Formula & Space group & System & Theory & Remark & Result & experimental value \\
\hline
trigonal SSe$_{7}$V$_{2}$W$_{2}$ & P3m1, no. 156 & - & SOGGA & - & density of states within about 0.4 eV of the Fermi energy 0.340 states/eV per atom; spin polarisation in the vicinity of the Fermi level -14.78 %; largest atomic spin magnetic moment 0.804 Bohr magnetons & - \\
In2Pb3S3Te3 & R3m & - & MS1 & - & density of states within about 0.4 eV of the Fermi energy 0.259 states/eV per atom & - \\
cementite-type CCr$_{3}$ & - & - & DFT-HSE06 & - & density of states within about 0.4 eV of the Fermi energy 0.434 states/eV per atom & - \\
NbO2 & P63/mmc & - & rev-vdW-DF2 & - & density of states within about 0.4 eV of the Fermi energy 0.668 states/eV per atom & - \\
trigonal ordered Zr$_{0.2}$Ti$_{0.8}$Se$_{2}$ & P-3m1, no. 164 & under an applied pressure of 2 GPa & OFR2 & - & density of states within about 0.4 eV of the Fermi energy 0.332 states/eV per atom & - \\
monoclinic Ca$_{2}$Sc$_{3}$Se$_{6}$ & C2/m, no. 12 & - & HISS & - & density of states within about 0.4 eV of the Fermi energy 0.271 states/eV per atom & - \\
PdSn3P4 & Fmm2 & - & DFT-HSE06 & - & density of states within about 0.4 eV of the Fermi energy 0.058 states/eV per atom & - \\
trigonal C$_{8}$Si$_{5}$W$_{3}$ & P3m1, no. 156 & - & DFT-r2SCAN & - & density of states within about 0.4 eV of the Fermi energy 0.345 states/eV per atom & - \\
orthorhombic AuCu$_{2}$Pd$_{6}$Sn$_{3}$ & Pmmm, no. 47 & -2.25% biaxial strain parallel to (010), zero out-of-plane strain & DFT-r2SCAN & - & density of states within about 0.4 eV of the Fermi energy 0.416 states/eV per atom; ΔE vs. the undeformed cell 17.80 meV per atom; avg. in-plane stress (+ = tension) -8.563 GPa & - \\
NiVO4 & C2/m & - & DFT-r2SCAN & - & density of states within about 0.4 eV of the Fermi energy 0.197 states/eV per atom; spin polarisation in the vicinity of the Fermi level 94.53 %; largest atomic spin magnetic moment 0.922 Bohr magnetons & - \\
monoclinic Hg$_{3}$Se$_{2}$Sn$_{3}$Te$_{4}$ & C2/m, no. 12 & C2/m chemical order, 33% hetero-pairs & vdW-DF-C09 & - & density of states within about 0.4 eV of the Fermi energy 0.373 states/eV per atom & - \\
orthorhombic CrO$_{4}$Pd & Cmmm, no. 65 & parallel magnetic moments & rMS-RPBEl & - & density of states within about 0.4 eV of the Fermi energy 0.333 states/eV per atom; spin polarisation in the vicinity of the Fermi level 63.79 %; largest atomic spin magnetic moment 1.913 Bohr magnetons & - \\
monoclinic ordered TiS$_{0.8}$Se$_{1.2}$ & C2/m, no. 12 & C2/m chemical order, 53% hetero-pairs & TM & - & density of states within about 0.4 eV of the Fermi energy 0.292 states/eV per atom & - \\
monoclinic As$_{3}$P$_{2}$SbSc$_{3}$Ti$_{3}$ & Cm, no. 8 & at the lattice parameters of Y$_{3}$Sc$_{3}$P$_{2}$As$_{3}$Sb & DFT-HSE06 & - & density of states within about 0.4 eV of the Fermi energy 0.386 states/eV per atom & - \\
MnCu4Sn & R3m & - & BEEF-vdW & - & density of states within about 0.4 eV of the Fermi energy 0.273 states/eV per atom; largest atomic spin magnetic moment 3.891 Bohr magnetons & MnCu4Sn (F-43m): ordered moment 4.7 μB (for Mn, at 22 K, by neutron diffraction) \\
tetragonal CdMgRh$_{8}$Sn$_{2}$Zn$_{4}$ & I4/mmm, no. 139 & at the lattice parameters of MgCdRh$_{8}$Zn$_{4}$Ge$_{2}$ & DFT-r2SCAN & - & density of states within about 0.4 eV of the Fermi energy 0.305 states/eV per atom; Voigt–Reuss–Hill shear modulus 93.64 GPa; polycrystalline Young's modulus (Hill) 247.3 GPa; second-order elastic constant C$_{11}$ 324.1 GPa; second-order elastic constant C$_{12}$ 187.8 GPa; second-order elastic constant C$_{13}$ 185.4 GPa & - \\
SrFeCr2O8 & P-3m1 & - & mTASK & - & density of states within about 0.4 eV of the Fermi energy 0.263 states/eV per atom; spin polarisation in the vicinity of the Fermi level -99.97 %; largest atomic spin magnetic moment 4.133 Bohr magnetons & - \\
tetragonal Fe$_{3}$Ni$_{12}$Pd & P4/mmm, no. 123 & - & BEEF-vdW & - & density of states within about 0.4 eV of the Fermi energy 0.947 states/eV per atom; spin polarisation in the vicinity of the Fermi level -59.53 %; largest atomic spin magnetic moment 2.858 Bohr magnetons & - \\
MnPd3Ni12 & P4/mmm & - & DFT-r2SCAN & - & density of states within about 0.4 eV of the Fermi energy 1.000 states/eV per atom; spin polarisation in the vicinity of the Fermi level -69.70 %; Voigt–Reuss–Hill shear modulus 90.74 GPa; polycrystalline Young's modulus (Hill) 236.4 GPa; second-order elastic constant C$_{11}$ 277.8 GPa; second-order elastic constant C$_{12}$ 165.9 GPa & - \\
rhombohedral O$_{8}$SbV$_{3}$Zn$_{2}$ & R-3m, no. 166 & - & rev-vdW-DF2 & not the ground state & density of states within about 0.4 eV of the Fermi energy 0.419 states/eV per atom; spin polarisation in the vicinity of the Fermi level 78.87 %; largest atomic spin magnetic moment 1.871 Bohr magnetons & - \\
Ag2HgSnTe4 & Amm2 & - & TASK & - & density of states within about 0.4 eV of the Fermi energy 0.252 states/eV per atom & - \\
orthorhombic CoMn$_{5}$Si$_{6}$ & Immm, no. 71 & - & BEEF-vdW & not the ground state & density of states within about 0.4 eV of the Fermi energy 0.723 states/eV per atom; spin polarisation in the vicinity of the Fermi level 1.79 %; largest atomic spin magnetic moment 1.693 Bohr magnetons & - \\
TaWSe5 & C2/c & - & MS2 & - & density of states within about 0.4 eV of the Fermi energy 0.597 states/eV per atom & - \\
tetragonal CoIn$_{3}$ & P4$_{2}$/mnm, no. 136 & (100) biaxial strain, ε = +0.8% & DFT-r2SCAN & - & density of states within about 0.4 eV of the Fermi energy 0.424 states/eV per atom; ΔE vs. the undeformed cell 1.174 meV per atom; avg. in-plane stress (+ = tension) 1.153 GPa & - \\